Computed values

Calculations on VZn2Ga (P4/mmm) with HSE12s+SOC (remark: without LO-TO splitting) yield a highest zone-center phonon of 270 cm⁻¹. Calculations on AlBiF6 (No. 148) (under 8 GPa pressure) with HSE06 hybrid DFT yield a lowest optical phonon at the zone centre (negative if imaginary) of 110.7 cm⁻¹. Calculations on CuCrSe2 (R3m) with PBEsol+SOC yield a density of states within about 0.2 eV of the Fermi level of 0.179 states/eV per atom, a largest spin moment on one atom of 2.983 μB and a largest orbital moment on one atom, in size of 0.004 μB. With DFT-LDA, we obtain for Sc2PBi (No. 194) (under 1 GPa pressure) a density of states within about 0.2 eV of the Fermi level of 0.538 states/eV per atom. Calculations on Al3Ga3TeSe2S3 (No. 157) (under biaxial strain of +2% in the (0001) plane) with DFT-LDA yield an energy relative to the unstrained cell of 6.320 meV/atom and a mean in-plane stress, positive in tension of 2.173 GPa. Calculations on NaAgPbSnCl6 (R3) with r2SCAN meta-GGA yield a density of 3.936 g/cm³, a mean distance to the nearest neighbour of 2.714 Å, a lattice constant a of 7.265 Å, a lattice constant c of 18.54 Å, a mean distance from Na to its 6 nearest neighbours of 2.790 Å and a mean distance from Ag to its 6 nearest neighbours of 2.786 Å. Calculations on Pt2FeTi (No. 69) with r2SCAN meta-GGA yield a density of states within about 0.4 eV of the Fermi level of 0.530 states/eV per atom, a spin polarisation near the Fermi level of -29.99 % and a largest spin moment on one atom of 3.048 μB. With PBEsol+DMFT, we obtain for Sn3Mo4Sc4Ge (No. 107) (at the lattice parameters of Sc4Nb4Sn3Ge) a largest lasting moment of a d shell in the paramagnet of 0.140 μB, a largest instantaneous moment of a d shell of 1.791 μB and a mass enhancement of the quasiparticles of 1.072. With PET-MAD-S 1.6 (machine-learned potential), we obtain for NiMnTaTi (No. 216) (under biaxial strain of +1% in the (001) plane) (remark: without LO-TO splitting) a highest zone-center phonon of 260 cm⁻¹. Calculations on HgBe3S4 (No. 215) with PET-OMAD-S (machine-learned potential) yield a transverse speed of sound in a polycrystal of 3.047 km/s and an elastic Debye temperature of 396.7 K. Calculations on CaGeO3 (No. 148) with HSE06 hybrid DFT yield a formation energy of -2.30 eV per atom. In experiments on CaGeO3 (triclinic, P-1), the formation enthalpy is -1285.3 kJ/mol (298 K). Calculations on V (Im-3m) (-0.75% uniaxial strain along [111]) with r2SCAN meta-GGA (remark: doubtful) yield a phonon-limited resistivity at 300 K of 31.2 μΩ cm. Experiment gives unstrained V (Im-3m) a resistivity of 20.1 μΩ cm (298 K). With DFT (PBEsol), we obtain for CaSiF6 (No. 225) a formation energy of -3.53 eV per atom. Experimentally, CaSiF6 (tetragonal) has a formation enthalpy of -2824 kJ/mol (298.15 K). With DFT (PBEsol), we obtain for WBaF6 (No. 225) a bulk modulus of 45 GPa. With HSE06 hybrid DFT, we obtain for AlCaLa2 (No. 99) (remark: doubtful) a density of states within about 0.2 eV of the Fermi level of 0.669 states/eV per atom. Calculations on Ga2AgCo2 (No. 164) with RPA@PBEsol (remark: doubtful: it includes the strain energy of another functional's geometry) yield a formation energy of 0.13 eV per atom. With r2SCAN meta-GGA, we obtain for Al5Ir (No. 47) (under biaxial strain of +1.6% in the (010) plane) a density of states within about 0.2 eV of the Fermi level of 0.337 states/eV per atom, an energy relative to the unstrained cell of 5.025 meV/atom and a mean in-plane stress, positive in tension of 3.225 GPa. Calculations on AlGaBP3 (No. 44) (at the lattice parameters of GaAlBAs3) with PBEsol+D3(BJ)-ATM (remark: without LO-TO splitting) yield a highest zone-center phonon of 584 cm⁻¹. Calculations on Zn2PdCa2 (No. 71) with r2SCAN+SOC yield a formation energy of -0.48 eV per atom. With OFR2, we obtain for Mg2ZrAu4Ge (P4/mmm) (on the lattice of Mg2ZrRh4Ge) a density of states within about 0.2 eV of the Fermi level of 0.401 states/eV per atom. With DFT (PBEsol), we obtain for CsAuF6 (R-3m) (+1% biaxial strain in the (0001) plane, other dimensions held) (remark: without LO-TO splitting) a highest zone-center phonon of 614 cm⁻¹. In the lab, unstrained CsAuF6 (R-3) shows a highest zone-centre phonon of 640 cm⁻¹ (powder, infrared absorption). Calculations on SnPbSc2O6 (No. 146) (under biaxial strain of +3% in the (0001) plane) with HSE06+BSE yield a refractive index at 589 nm with excitons of 2.365. With DFT (PBEsol), we obtain for PbCdSn2Se4 (C2/m) (remark: without LO-TO splitting) a highest zone-center phonon of 149 cm⁻¹. With PET-OMat-S+D3(BJ) (machine-learned potential), we obtain for AlLuBr5Cl (No. 1) a formation energy of -1.83 eV per atom. Calculations on CaGeF6 (R-3) (on the lattice of SrGeF6) with HSEsol+SOC (remark: doubtful) yield a theoretical band gap of 8.73 eV. With r2SCAN meta-GGA, we obtain for VZrB4 (No. 71) a density of 5.627 g/cm³, a mean distance to the nearest neighbour of 1.982 Å, a lattice constant a of 3.085 Å, a lattice constant b of 5.322 Å, a lattice constant c of 6.664 Å and a mean distance from the Zr site to its 12 nearest neighbours of 2.442 Å. Calculations on Ga5In2P7 (No. 160) with HSEsol yield a volume of 21.3 Å³ per atom. With r2SCAN+rVV10, we obtain for Al2NaS3I (No. 8) (under biaxial strain of -0.75% in the (001) plane) a volume of 25.7 Å³ per atom. With PBEsol+DMFT, we obtain for NiMg2N2 (No. 12) (under biaxial strain of -1.5% in the (001) plane) a largest lasting moment of a d shell in the paramagnet of 0.072 μB, a largest instantaneous moment of a d shell of 1.052 μB and a mass enhancement of the quasiparticles of 1.252. Calculations on TaTl2KSe4 (No. 121) with r2SCAN+D3(BJ) yield a volume of 30.9 Å³ per atom. With r2SCAN meta-GGA, we obtain for PdSrP (No. 194) a formation energy of -1.13 eV per atom. With r2SCAN+D3(BJ)-ATM, we obtain for Cd5S3SeTe (R3m) (remark: doubtful: the gap is so narrow that the bands may be inverted) an electron effective mass of 0.11 electron masses.